First-principles data

We ran r²SCAN on Na5VO4F2 (P21, monoclinic) and found that its cell volume per atom is 14.4 Å³ per atom.

We ran r²SCAN on the Gd-Pd-Pt compound GdPdPt4 (F-43m, cubic) and found that its cell volume per atom is 17.6 Å³ per atom.

When Cs2LiInCl6 (P-3m1) is calculated with r²SCAN+rVV10, the cell volume per atom is 27.8 Å³ per atom. Experiment gives Cs2LiInCl6 (R-3m) a volume of 28.02 Å³/atom (diffraction).

When ordered SrTe0.5S0.5 (R-3m, rhombohedral) is calculated with r²SCAN, the cell volume per atom is 32.4 Å³ per atom.

We ran r²SCAN+rVV10 on Tl5Nb2S4Br9 (Immm, orthorhombic) and found that its cell volume per atom is 28.6 Å³ per atom.

When the sodium copper mercury sulfide Na4Cu2Hg5S8 (C2/m, monoclinic) is calculated with r²SCAN, the cell volume per atom is 23.2 Å³ per atom.

When V2Cl5F (Fdd2) is calculated with r²SCAN+U, the cell volume per atom is 23.0 Å³ per atom.

We ran r²SCAN on the Mn-Co-Ni compound MnCoNi2 (P4/mmm, tetragonal) and found that its cell volume per atom is 11.4 Å³ per atom.